Q: What does DFT (PBEsol) give for orthorhombic NbIr [Pmma, No. 51]?
A: The density of states within about 0.4 eV of the Fermi energy is 0.846 states/eV per atom.

Task: estimate the r2SCAN+SOC result for trigonal MgYRh₂Ga₂ [P3̄m1, No. 164].
Answer: calculated bandgap 0.00 eV

Task: estimate the HSE12 result for Si-II.
Answer: cell volume per atom 15.0 Å³/atom
Experiment gives Si (Fd-3m) a volume of 20.02 Å³/atom (298 K, diffraction).

Task: estimate the DFT (PBEsol) result for tetragonal MgMnSi [P4/nmm, No. 129] (uniaxial strain ∥ [001]: +2.4%, transverse dimensions constant).
Answer: ΔE vs. the undeformed cell 4.198 meV per atom and uniaxial stress (tension positive) 3.745 GPa

Task: estimate the HSE06+D3(BJ) result for 1T-NbS₂ (ε_[0001] = -1%, uniaxial).
Answer: calculated bandgap 0.00 eV
Measurements on unstrained NbS2 (phase not stated) find a band gap of 0 eV (a metal, no gap).

Q: What does DFT (r2SCAN) give for hexagonal CdTe (shear strain of +3% between the [0001] and [112̄0] directions)?
A: The mh* (harmonic average over directions) is 0.240 mₑ, the ΔE vs. the undeformed cell is 1.162 meV per atom and the shear stress is 0.347 GPa.
Experiment gives unstrained CdTe (zincblende, F-43m) a hole mass of 0.75 m_e.

Q: What does DFT (PBEsol) give for tetragonal Al₂GeSe [I4̄2d, No. 122]?
A: The Debye temperature (elastic) is 336.1 K.

Task: estimate the MACE-MPA-0 (machine-learned potential) result for Pd3AuSn2Sb6 [R-3] (remark: without LO-TO splitting).
Answer: highest phonon wavenumber at q = 0 (without LO–TO splitting) 174 cm⁻¹